* CuAu-ordered copper indium disulfide in P-4m2, P = 2 GPa: PBEsol volume 20.3 Å³/atom [experimental value: CuInS2 (I-42d) at ambient pressure: volume = 21.04 Å³/atom (diffraction)]